DFT results

compound & space group & case & theory & remark & result & experimental value \\
\hline
CaCl$_3$Rb & I4/mcm, No. 140 & (100) slab, thickness t = 3.7 Å & PBEsol & - & electron affinity 2.1 eV & - \\
Pb$_2$Se$_2$SnTe & P$\bar{3}$m1, No. 164 & - & r2SCAN & - & lattice constant a 4.415 Å; lattice constant c 10.83 Å & - \\
Bi$_2$CaO$_4$ & Fdd2, No. 43 & (010) slab, thickness t = 8.9 Å & PBEsol & - & electron affinity 2.7 eV & - \\
ordered Hf$_{0.5}$Zr$_{0.5}$Ag & P4mm, No. 99 & (110) slab, thickness t = 9.7 Å & v2-sregTM & - & work function 4.3 eV & - \\
CoH$_6$LaSr & F$\bar{4}$3m, No. 216 & neutral cobalt vacancy, cell size N$_{atoms}$ = 36 & r2SCAN-L & - & density of states within about 0.4 eV of the Fermi level 0.143 states/eV per atom; spin polarisation near the Fermi level 64.25 %; largest spin moment on one atom 1.007 μB & - \\
FeNi$_2$ & P$\bar{6}$2m, No. 189 & (10$\bar{1}$0) slab, thickness t = 17.6 Å & r2SCAN & - & magnetic moment 1.4 μB per atom & - \\
scheelite-type CaMoO$_4$ & I4$_1$/a, No. 88 & substitutional lutetium on the calcium site, 1-in-8 replacement & DD-RSH-CAM & doubtful: the run may have ended in a false, metastable or unconverged electronic or spin state & calculated widest gap near the Fermi level 4.373 eV; calculated gap between filled and empty levels 0.000 eV; largest spin moment on one atom 0.283 μB & undoped CaMoO4 (I41/a): band gap = 3.87 eV (powder, optical band gap) \\
Mg4Ag3 & R-3 & neutral Mg vacancy (next to 6 Ag and 8 Mg), 28-atom cell, Ag-rich & PBEsol & doubtful & formation energy -0.1 eV & - \\
La3Ga3Al8 & Immm & Hg substituting for Ga (10-fold site), 1 in 9 & PBEsol & - & density of states within about 0.4 eV of the Fermi level 0.347 states/eV per atom & - \\
Cu$_2$Ni$_2$Ru & R$\bar{3}$m, No. 166 & (10$\bar{1}$1) slab, thickness t = 8.8 Å & r2SCAN+SOC & - & work function 4.7 eV & - \\
CuMoO4-III & P-1 & (100) surface, 13.9 Å film & TM & not the ground state & ionization energy 5.0 eV & - \\
Nb$_4$Si$_3$V & C2/c, No. 15 & neutral vanadium vacancy, cell size N$_{atoms}$ = 32 & r2SCAN & - & mean outward shift of the defect site's first shell of neighbours -0.058 Å; largest shift of a host atom 0.085 Å & - \\
ordered NbWS$_{2.5}$Se$_{1.5}$ & P1, No. 1 & substitutional bromine on the selenium site (site 1 of 3), 1-in-6 replacement & PET-MAD-S 1.6 (machine-learned potential) & doubtful: it includes the strain energy of another functional's geometry & substitution energy 0.8 eV & - \\
O$_8$SnZr$_3$ & Immm, No. 71 & - & HSE06 & - & electron effective mass 0.64 electron masses & - \\
rock-salt PbTe & Fm-3m & - & AM05 & - & calculated widest gap near the Fermi level 0.802 eV; calculated gap between filled and empty levels 0.802 eV & band gap = 0.31 eV (rock salt, 300 K) \\
demicheleite-(Cl) (BiClS) & - & substitutional magnesium on the bismuth site, with 25% magnesium & PBEsol+D3 & doubtful: it relaxed to a cell whose proportions differ from the given one's by over 8% & net spin moment of the cell 0.001 μB; largest spin moment on one atom 0.000 μB & - \\
AlFeGe & P4/nmm, No. 129 & (001) slab, thickness t = 21.9 Å & PBEsol & - & density of states within about 0.2 eV of the Fermi level 0.627 states/eV per atom & - \\
hexagonal H$_3$LaO$_3$ & - & neutral lanthanum vacancy, cell size N$_{atoms}$ = 28 & r2SCAN & - & calculated widest gap near the Fermi level 4.789 eV; calculated gap between filled and empty levels 0.000 eV & - \\
Bi$_2$O$_2$S & Pnnm, No. 58 & (100) slab, thickness t = 7.6 Å & PBEsol & - & electron affinity 3.3 eV & - \\
Lu$_2$MgO$_6$Ti & P2$_1$/c, No. 14 & substitutional bismuth on the titanium site, 1-in-4 replacement & r2SCAN+rVV10 & - & substitution energy 9.0 eV & - \\
AuCu6Sn5 & P-6m2 & neutral Sn interstitial, 36-atom cell & PBEsol & - & density of states within about 0.4 eV of the Fermi level 0.337 states/eV per atom & - \\
SrHfPd2 & P4/mmm & (110) surface, 9.6 Å film & PBEsol & - & density of states within about 0.2 eV of the Fermi level 0.693 states/eV per atom & - \\
Br$_3$Cl$_2$Cs$_2$In & Cm, No. 8 & - & WC & doubtful: it includes the strain energy of another functional's geometry & energy of mixing from Cs2InCl5 and Cs2InBr5 in the I4mm structure 2.299 meV/atom & - \\
Ge$_4$Ir$_3$Pt & Pm, No. 6 & substitutional aluminum on the germanium site (next to 4 Ir and 2 Pt), 1-in-16 replacement & r2SCAN & - & lattice constant a 5.578 Å; lattice constant b 3.582 Å; lattice constant c 6.306 Å; mean distance from the doped site to its 6 nearest neighbours 2.553 Å; change in volume per atom -0.109 % & - \\
ordered Cs$_2$PbCl$_2$I$_{1.5}$Br$_{0.5}$ & Amm2, No. 38 & - & LDA & doubtful: it includes the strain energy of another functional's geometry & energy of mixing from Cs2PbCl2Br2 and Cs2PbCl2I2 in the I4/mmm structure 1.887 meV/atom & - \\
Cd$_3$S$_2$SeTe$_3$Zn$_3$ & Pm, No. 6 & - & Stillinger-Weber (force field) & - & shear modulus (Hill average) 27.90 GPa; Young's modulus (Hill average) 72.74 GPa; highest zone-centre vibration of the computed cell 410.9 cm⁻¹; energy of mixing from Cd3Zn3S2Se4 and Cd3Zn3S2Te4 in the Pm structure -3.426 meV/atom; Poisson's ratio (Hill average) 0.303; longitudinal speed of sound in a polycrystal 4.257 km/s & - \\
Ni$_2$RuSi$_5$V & Imm2, No. 44 & - & PBEsol & - & calculated band gap 0.0 eV & - \\
Co$_6$IrPt & P$\bar{6}$m2, No. 187 & neutral cobalt vacancy (site 1 of 2), cell size N$_{atoms}$ = 24 & r2SCAN & - & mean outward shift of the defect site's first shell of neighbours -0.015 Å; largest shift of a host atom 0.127 Å & - \\
La8CuSn2 & P-1 & In substituting for Sn, 1 in 6 & r2SCAN+SOC & - & density of states within about 0.4 eV of the Fermi level 1.054 states/eV per atom & - \\
Be$_{17}$Zr$_2$ & R$\bar{3}$m, No. 166 & substitutional titanium on the zirconium site, 1-in-4 replacement & r2SCAN & - & lattice constant a 7.472 Å; lattice constant c 10.91 Å; mean distance from the doped site to its 19 nearest neighbours 2.732 Å; change in volume per atom -1.619 % & - \\
Sb$_3$Sn$_4$Te & Cmmm, No. 65 & neutral antimony self-interstitial, cell size N$_{atoms}$ = 32 & HSE06 & - & density of states within about 0.4 eV of the Fermi level 0.382 states/eV per atom & - \\
Ba$_2$O$_6$SrW & C2/m, No. 12 & (010) slab, thickness t = 12.0 Å & rMS-RPBEl & doubtful: it includes the strain energy of another functional's geometry & surface energy 0.7 J/m² & - \\